With LAK, we obtain for inverse spinel CoGa2O4 in Imma a volume of 11 Å³/atom. With BEEF-vdW, we obtain for orthorhombic LaScO3 in Pnma a lattice constant a of 5.852 Å, a lattice constant b of 8.167 Å and a lattice constant c of 5.717 Å. As measured, LaScO3 (Pnma) has a = 5.791, b = 8.095, c = 5.68 Å (diffraction, on the paper's own axes). With PBE+D3, we obtain for Al2MgO4 spinel a calculated band gap of 5.3 eV. With HSE06 with spin-orbit coupling, we obtain for BaO6SrTi2 in Fm-3m (based on the r2SCAN crystal structure) a calculated band gap of 3.3 eV. As measured, Ba0.5Sr0.5TiO3 (alloy, Pm-3m) has an optical gap of 3.96 eV (film). With vdW-DF-cx, we obtain for BaO11V6 in P6_3/mmc a volume of 10 Å³/atom. With SCAN, we obtain for rock-salt CaO in Fm-3m a bulk modulus of 119 GPa. When it is measured, the bulk modulus is 112.5 GPa (adiabatic). Calculations on Zn3As2 in P42/nmc (on the r2SCAN structure) with DD-RSH-CAM yield a calculated least direct gap of 0.76 eV. Experimentally, Zn3As2 (I41/acd) has a band gap of 1.0 eV. Calculations on B2 CoZr in Pm-3m with r2SCAN+rVV10 yield a net moment of 0.5 μB/atom. With vdW-DF-cx, we obtain for calcite (CCaO3) a volume of 12 Å³/atom. Experimentally, CCaO3 (R-3c) has a volume of 12.27 Å³/atom (diffraction). Calculations on mixed-valence perovskite AuCl3Cs with BEEF-vdW yield a lattice constant a of 7.750 Å and a lattice constant c of 11.387 Å. As measured, it has a = 7.51, c = 10.89 Å (K7_6). With HSE06+D3, we obtain for Ge2Na2S6Zn in Cc a calculated least direct gap of 3.52 eV. In experiments on it, the band gap is 3.25 eV. With vdW-DF2, we obtain for FeO4S in Pnma a lattice constant a of 8.899 Å, a lattice constant b of 6.981 Å and a lattice constant c of 4.900 Å. Measurements on it find a = 8.704, b = 6.801, c = 4.787 Å (293 K, diffraction, on the paper's own axes).